Calculated properties

monoclinic TiBr₂Cl₂ (C2); MACE-MPA-0 (machine-learned potential) (remark: doubtful: it includes the strain energy of another functional's geometry); formation enthalpy: -1.5 eV per atom
rhombohedral lithium oxide (Li₂O) (R3̄m), at a (111) biaxial strain of +1.6%; PBEsol+D3(BJ); calculated widest band gap in the vicinity of the Fermi level: 4.762 eV; calculated E_LUMO − E_HOMO: 4.762 eV [lab value: unstrained Li2O (Fm-3m): band gap = 8.0 eV]